Simulation summary

crystal & space group & system & method & remark & result & lab value \\
\hline
MgMnO2 & I41/amd & ion: H, by: interstitial, directions: 1 & r²SCAN+U (on a learned potential's structures, which DFT didn't relax again where its forces were small, with any size correction from that potential's own relaxations) & - & E$_{m}$ (H_i, lowest-barrier path) 0.28 eV & - \\
monoclinic CsNbWO$_{5}$F$_{2}$ & P2$_{1}$, #4 & (001)-oriented surface & r²SCAN+rVV10 & - & specific surface energy 0.39 J m-2 & - \\
orthorhombic Pt$_{3}$Ga$_{2}$Si$_{4}$ & Pmmn, #59 & (010)-oriented surface & r²SCAN & - & specific surface energy 1.17 J m-2 & - \\
triclinic Ni$_{4}$MnRe$_{2}$As$_{4}$TeO$_{26}$ & P$\bar{1}$, #2 & - & r²SCAN+U+rVV10 & the magnetic order is undecided & magnetic moment per atom 0.03 μ_B/atom & - \\
tetragonal MgAl$_{6}$SiAs$_{8}$ & P$\bar{4}$2$_{1}$m, #113 & (103)-oriented surface & r²SCAN & - & specific surface energy 0.96 J m-2 & - \\
monoclinic Sr$_{15}$LuCu$_{31}$PdO$_{32}$ & Pm, #6 & - & B3LYP & - & density 5.30 g/cm³; formation energy with respect to competing phases 20 meV atom⁻¹ & - \\
N-Nb$_{2}$O$_{5}$ & C2/m, #12 & - & r²SCAN & - & ε$_{elec}$ from r2SCAN 4.88 & - \\
rhombohedral Ba$_{3}$ScNb$_{3}$O$_{12}$ & R$\bar{3}$m, #166 & - & HSE06 & - & computed band gap 3.61 eV & - \\
Ba4PbZn2Ge3O14 & P21 & - & r²SCAN & - & magnetic moment per atom 0.00 μ_B/atom & - \\
orthorhombic MgSnN$_{2}$ & - & He interstitial & r²SCAN & - & change in total cell magnetisation on addition of one helium atom 0.00 Bohr magnetons & - \\
GeO2 & C2/c & - & HSE06 & - & computed band gap 5.18 eV & GeO2 (rutile, P42/mnm): band gap = 4.68 eV (10 K, optical absorption) \\
triclinic SrLa$_{3}$Cr$_{2}$Ru$_{2}$O$_{12}$ & P1, #1 & - & r²SCAN & - & maximum magnetic moment on an individual atom 2.29 Bohr magnetons & - \\
CdTiO3 & P63/mmc & - & HSEsol & - & magnetic moment per atom 0.00 μ_B/atom & - \\
r-BN & - & - & r²SCAN+D4 & - & E$_{form}$ -1.40 eV/atom & formation enthalpy = -247.6 kJ/mol (r-BN (rhombohedral), 298 K, derived from measured w-BN to r-BN transformation enthalpy, transformation enthalpy calorimetry) \\
orthorhombic La$_{2}$LuGa$_{4}$AlO$_{12}$ & Ibca, #73 & - & r²SCAN & - & modulus of elasticity in shear 85 GPa; Young's modulus 218 GPa & - \\
Cu2Th3S7 & P63 & - & r²SCAN & - & density 6.90 g/cm³; formation energy with respect to competing phases -30 meV atom⁻¹; cohesive energy (E$_{coh}$) 5.68 eV/atom & - \\
hexagonal Sc$_{4}$InN$_{3}$ & P6$_{3}$/mmc, #194 & neutral vacancy on the N sublattice & r²SCAN & - & net magnetic moment of the vacancy supercell relative to the pristine supercell 0.00 Bohr magnetons & - \\
CsSc2Zr2N5 & R-3m & - & r²SCAN & - & computed band gap 1.11 eV & - \\
hexagonal Hf$_{3}$SiC$_{2}$ & P6$_{3}$/mmc, #194 & - & r²SCAN & - & modulus of elasticity in shear 136 GPa; Young's modulus 329 GPa & - \\
tetragonal Zr$_{4}$NbN$_{5}$ & I4/mmm, #139 & - & r²SCAN & - & modulus of elasticity in shear 154 GPa; Young's modulus 388 GPa & - \\
monoclinic BeThN$_{2}$ & P2$_{1}$/c, #14 & - & HSE06 & - & computed direct gap E$_{g}$^dir 3.45 eV; computed band gap including spin-orbit coupling 3.22 eV & - \\
MgPS3F & R-3, rhombohedral & - & r²SCAN+rVV10 & - & atomic volume 20.6 Å3/atom & - \\
silica sodalite (SiO$_{2}$) & Im$\bar{3}$m, #229 & (332)-oriented surface & r²SCAN & - & specific surface energy 1.41 J m-2 & SiO2 (phase not stated): mean surface energy = 0.287 J/m² \\
rhombohedral Cs$_{3}$La$_{4}$AgTe$_{8}$ & R3m, #160 & - & r²SCAN & - & magnetic moment per atom 0.00 μ_B/atom & - \\
Ca2AlSbO6 & P21/c & - & r²SCAN & - & ε$_{elec}$ from r2SCAN 3.63 & - \\
tetragonal NbMn$_{2}$Co$_{4}$Sb$_{4}$ & P4/mmm, #123 & - & r²SCAN & - & K$_{0}$ 64 GPa & - \\
tetragonal PbPrO & P4/nmm, #129 & - & r²SCAN & - & K$_{0}$ 65 GPa & - \\
orthorhombic Mn$_{2}$FeRh$_{2}$Pd$_{2}$Pb & Pmmn, #59 & (001)-oriented surface & RPBE & - & RPBE adsorption energy of O 0.88 eV & - \\
Pr3IrTe4 & Cc & - & HSE06 & 4f levels left out & computed band gap 0.91 eV & - \\
tetragonal La$_{2}$MnO$_{4}$ & I4/mmm, #139 & - & r²SCAN & - & atomic volume 14.0 Å3/atom & - \\
trigonal KCu$_{3}$Se$_{2}$ & P$\bar{3}$m1, #164 & - & HSE06 & - & computed band gap 2.18 eV & - \\
orthorhombic CaMn$_{2}$O$_{4}$ & Fddd, #70 & - & r²SCANh & - & atomic volume 11.7 Å3/atom & CaMn2O4 (Pbcm): volume = 10.64 Å³/atom (2 K, diffraction) \\